ScMn2 Laves phase
functional: HSE06+D3
magnetic moment: 0.0 Bohr magnetons per atom

InBr (space group Cmcm)
functional: B3LYP
remark: it relaxed far from the starting structure; of the electrons alone, at long wavelengths
refractive index: 1.66
birefringence: 0.399

HfGeO4 (space group I4_1/a)
functional: rev-vdW-DF2
ΔE_f: -2.7 eV/atom

Co2B (space group I4/mcm)
functional: HSE06
cell volume per atom: 9 Å³/atom
experimental value: volume 8.85 Å³/atom (diffraction)